{"formula": "Sb2SeTe2", "sg": "No. 10", "xc": "r2SCAN+D3(BJ)-ATM+SOC", "remark": "doubtful: it includes the strain energy of another functional's geometry", "ΔEf [eV per atom]": -0.15}
{"formula": "hafnium triselenide (HfSe3)", "sg": "No. 11", "xc": "DD-PBE0", "calculated widest DOS gap near the Fermi level EF [eV]": 0.783, "calculated highest occupied to lowest unoccupied eigenvalue gap [eV]": 0.783, "experiment": "optical gap 1.02 eV (ZrSe3 type, diffuse reflectance spectroscopy)"}
{"formula": "Pt5Al(100) slab", "sg": "No. 12", "case": "17.2 Å slab", "xc": "GGA-PBEsol", "workfunction [eV]": 5.44}
{"formula": "CaAg2GeF8", "sg": "Cmmm", "case": "(010) surface, 7.6 Å film", "xc": "HSE", "electron affinity [eV]": 3.64}
{"formula": "TiRh2Al(100) slab", "sg": "No. 139", "case": "4.1 Å slab", "xc": "GGA-PBEsol", "γ_surf [J/m2]": 2.32}
{"formula": "Ti3Pt5(110) slab", "sg": "No. 123", "case": "11.7 Å slab", "xc": "optPBE-vdW", "DOS near EF (about ±0.2 eV) [states/eV per atom]": 0.697}
{"formula": "Fe2Sb3", "sg": "No. 167", "xc": "GGA-PBEsol", "DOS near EF (about ±0.2 eV) [states/eV per atom]": 0.745, "spin polarization P close to the Fermi level [%]": -24.21, "Voigt–Reuss–Hill shear modulus [GPa]": 44.22, "VRH Young's modulus [GPa]": 117.9, "c11 [GPa]": 151.3, "c12 [GPa]": 110.1}
{"formula": "Ti5Co6Cu", "sg": "No. 71", "xc": "BEEF-vdW", "remark": "doubtful: it includes the strain energy of another functional's geometry", "ΔEf [eV per atom]": -0.32}
{"formula": "ordered ZnS0.25Se0.75", "sg": "No. 38", "case": "substitutional Te on the S site, doped with 25% tellurium", "xc": "GGA-PBEsol", "calculated widest DOS gap near the Fermi level EF [eV]": 1.253, "calculated highest occupied to lowest unoccupied eigenvalue gap [eV]": 1.253}
{"formula": "Y2Co2Ga", "sg": "P4/mbm", "case": "neutral Ga vacancy, 30-atom cell", "xc": "r²SCAN", "average outward relaxation of the first-neighbor shell around the defect [Å]": 0.327, "maximum host-atom displacement [Å]": 0.344}
{"formula": "LaY4P5(100) slab", "sg": "No. 71", "case": "8.0 Å slab", "xc": "EV93", "electron affinity [eV]": 3.17}
{"formula": "ordered Ge0.25Si0.75", "sg": "No. 59", "case": "neutral Si-on-Ge antisite defect, cell size N_atoms = 32", "xc": "r²SCAN", "calculated widest DOS gap near the Fermi level EF [eV]": 0.750, "calculated highest occupied to lowest unoccupied eigenvalue gap [eV]": 0.750}
{"formula": "Nb4W3Mo2(10-10) slab", "sg": "No. 164", "case": "7.8 Å slab", "xc": "r2SCAN+SOC", "remark": "doubtful", "DOS near EF (about ±0.2 eV) [states/eV per atom]": 0.872}
{"formula": "Cs2NiCl5", "sg": "I4mm", "xc": "r2SCAN+rVV10", "remark": "doubtful: it includes the strain energy of another functional's geometry", "ΔEf [eV per atom]": -1.63}
{"formula": "Cr3B4", "sg": "No. 71", "xc": "GGA-PBEsol", "volume per atom [A^3/atom]": 7.8, "experiment": "volume 8.20 Å³/atom (diffraction)"}
{"formula": "ordered Sc0.5In0.125Al0.375N", "sg": "No. 160", "case": "substitutional Mg on the Sc site (site 2 of 4), doped with 8.33% magnesium", "xc": "optB86b-vdW", "calculated widest DOS gap near the Fermi level EF [eV]": 0.689, "calculated highest occupied to lowest unoccupied eigenvalue gap [eV]": 0.000}
{"formula": "VNi3(0001) slab", "sg": "No. 194", "case": "8.2 Å slab", "xc": "vdW-DF-cx", "workfunction [eV]": 4.81}
{"formula": "γ′-tetracobalt nitride", "case": "substitutional Fe on the Co site (12-fold site), 1-in-32 replacement", "xc": "r²SCAN", "DOS near EF (about ±0.4 eV) [states/eV per atom]": 0.794, "spin polarization P close to the Fermi level [%]": -76.15, "net spin magnetization integrated over the cell [Bohr magnetons]": 54.92, "largest atomic spin magnetic moment [Bohr magnetons]": 3.263}
{"formula": "Y2BiSbO8", "sg": "No. 65", "xc": "GGA-PBEsol", "volume per atom [A^3/atom]": 13.8}
{"formula": "ordered Hf0.5Ti0.5Ge2(010) slab", "sg": "No. 38", "case": "7.4 Å slab", "xc": "AM05", "remark": "doubtful: it includes the strain energy of another functional's geometry", "γ_surf [J/m2]": 1.74}
{"formula": "RhPtCuAl", "sg": "No. 216", "case": "substitutional Ni on the Cu site, 1-in-8 replacement", "xc": "GGA-PBEsol", "remark": "doubtful", "net spin magnetization integrated over the cell [Bohr magnetons]": 0.972}
{"formula": "NdRh2P2", "sg": "No. 129", "xc": "GGA-PBEsol", "volume per atom [A^3/atom]": 15.9}
{"formula": "Ba5InGa2", "sg": "No. 69", "xc": "HSE12s", "DOS near EF (about ±0.4 eV) [states/eV per atom]": 0.967}
{"formula": "Sr2OsH6", "sg": "No. 225", "case": "substitutional Na on the Sr site, 1-in-8 replacement", "xc": "r²SCAN", "calculated widest DOS gap near the Fermi level EF [eV]": 2.627, "calculated highest occupied to lowest unoccupied eigenvalue gap [eV]": 0.000}